According to PET-MAD-S 1.6 (machine-learned potential), V$_3$C$_2$Si [P6$_3$/mmc] (remark: without LO-TO splitting) has a highest-frequency Γ mode without LO–TO splitting of 683 cm^-1.
At the optB88-vdW level, SrCd$_2$Al$_3$ [P6/mmm] shows a cell volume per atom of 23.4 Å³ per atom.
At the SevenNet-0 (machine-learned potential) level, monoclinic Mg4SSeTe2 [Cm] (remark: without LO-TO splitting) shows a highest-frequency Γ mode without LO–TO splitting of 320 cm^-1.
At the r2SCAN meta-GGA level, KNa2TlBr2Cl2 [P2/m] (remark: doubtful) shows a hole effective mass (harmonic mean over directions) of 1.233 m_e.
According to SevenNet-l3i5+D3(BJ) (machine-learned potential), BaCaPF [P4/nmm] has an elastic constant C$_{44}$ of 12.48 GPa, a Poisson's ratio (Hill) of 0.281, a longitudinal wave velocity of the polycrystalline aggregate of 4.018 km/s, a v$_t$ (polycrystal) of 2.217 km/s and a Debye temperature Θ$_D$ from the average sound velocity of 250.2 K.
At the MACE-MPA-0 (machine-learned potential) level, Ba$_2$Lu$_2$Ag$_2$SeS$_5$ [Cm] shows a G$_{Hill}$ of 25.96 GPa, a Hill-averaged Young's modulus of 67.09 GPa, a Poisson's ratio (Hill) of 0.292, a longitudinal wave velocity of the polycrystalline aggregate of 3.834 km/s, a v$_t$ (polycrystal) of 2.078 km/s and a Debye temperature Θ$_D$ from the average sound velocity of 236.6 K.
According to r2SCAN meta-GGA, half-Heusler LaPtBi has a G$_{Hill}$ of 35.15 GPa, a Hill-averaged Young's modulus of 92.68 GPa, an elastic constant C$_{11}$ of 148.7 GPa, an elastic constant C$_{12}$ of 53.12 GPa, an elastic constant C$_{44}$ of 28.58 GPa and a Poisson's ratio (Hill) of 0.318.
According to r2SCAN meta-GGA, CrVO4-type InPO$_4$ [Cmcm] has a formation enthalpy of -2.25 eV per atom.
According to DFT (PBEsol), NaZnSeH [R$\bar{3}$m] (-1.5% biaxial strain parallel to (11$\bar{2}$0)) has a static dielectric constant κ of 10.0.
At the DFT (PBEsol) level, La$_4$Au$_2$Zn$_3$Ag$_3$ [Fmm2] shows a formation enthalpy of -0.47 eV per atom.
At the HSE06 hybrid DFT level, NbW [Cmmm] (P = 10 GPa) shows a calculated band gap of 0.00 eV.
At the DFT-LDA level, LaCuTe [P$\bar{6}$m2] shows a density of states within about 0.2 eV of the Fermi energy of 0.283 states/eV per atom.
According to DFT (PBEsol), Ca3GeO [Imma] (+2.25% biaxial strain in the (001) plane) has a cell volume per atom of 21.1 Å³ per atom. Measurements on unstrained Ca3GeO (Pm-3m) find a volume of 21.14 Å³/atom (diffraction).
According to PET-OMAD-S (machine-learned potential), Hg$_3$ZnS$_2$Se$_2$ [Cmm2] has a B$_0$ of 57 GPa.
According to r2SCAN+rVV10, KFeF$_6$ [R$\bar{3}$m] has a formation enthalpy of -2.42 eV per atom.
According to TM, PtTeO4 [I-4] (remark: doubtful) has a hole effective mass (harmonic mean over directions) of 2.828 m_e.
According to DD-RSH-CAM, AlN [F$\bar{4}$3m] has a calculated direct band gap of 6.294 eV. Measurements on AlN (F-43m) find a smallest direct gap of 5.93 eV (film, spectroscopic ellipsometry).
At the GFN1-xTB (tight binding) level, InGa$_4$PAs$_4$ [R3m] shows a cell volume per atom of 23.9 Å³ per atom.
According to rVV10, 2H-CrS$_2$ (under +5.4% shear between [11$\bar{2}$0] and [0001]) has an E(ε) − E(0) of 0.915 meV atom⁻¹ and a shearing stress (τ) of 0.251 GPa.
At the HSE06 hybrid DFT level, Hg2Zn2STe2Se [Pm] shows a cell volume per atom of 28.2 Å³ per atom.
At the r2SCAN+rVV10 level, In$_4$BiSb$_3$S$_4$ [P1] shows an electron effective mass of 0.18 m_e.
According to HSE06+BSE, B1 KBr has a binding energy of the lowest Q = 0 exciton of 1.038 eV, an energy of the first bright exciton of 4.573 eV and a n at 589 nm including e–h interaction of 1.778. In the lab, it shows an exciton binding energy of 0.7 eV and a refractive index of 1.54 (IR window material).
At the r2SCAN+D3(BJ)-ATM level, ordered Na$_{0.5}$Li$_{0.5}$O [P$\bar{6}$m2] shows a Γ-point frequency of the computational cell's topmost phonon branch of 741.2 cm^-1.
According to DFT (PBEsol), BaCN$_2$ [C2/m] has a cell length a of 7.366 Å, a lattice parameter b of 4.253 Å, a unit cell dimension c of 5.645 Å, a calculated density of 3.702 g/cc, a mean nearest-neighbour (NN) spacing of 1.624 Å and an average distance d$_{avg}$ from Ba to the 6 nearest atoms of 2.778 Å. In the lab, BaCN2 (orthorhombic, Pn21a or Pnma) shows a density of 3.11 g/cm³ (single crystal, X-ray density, X-ray diffraction).
According to optB88-vdW, MgCd$_2$ZnSe$_4$ [Pm] (P = 2 GPa) has a calculated band gap of 0.99 eV.
According to PET-OMat-S (machine-learned potential), Ge$_3$Si$_{11}$ [R3m] (uniaxially strained by +2.4% along [1$\bar{1}$00], zero transverse strain) has a wavenumber of the lowest-lying optical phonon at the Brillouin zone centre (negative if imaginary) of 53.31 cm^-1.
According to r2SCAN+rVV10, TlF [P4/nmm] (P = 0.5 GPa) has a ΔV/V$_0$ of -1.892 %.
At the WC level, CaBaTi$_2$O$_6$ [Amm2] (remark: doubtful) shows an electron effective mass of 0.69 m_e.
At the sX-LDA level, PuCl$_3$ [P6$_3$/m] shows a magnetization M of 1.25 μB/atom.
According to HSE06 hybrid DFT, Pd$_8$CuAu [Cmmm] has a density of states within about 0.4 eV of the Fermi energy of 0.854 states/eV per atom and a Γ-point frequency of the computational cell's topmost phonon branch of 213.2 cm^-1.
According to optB88-vdW, BaSrCaAs2 [Cmc21] has a hole effective mass (harmonic mean over directions) of 0.552 m_e.
According to r2SCAN+rVV10, Ge2BiNbO6 [R3] has an electron effective mass of 1.97 m_e.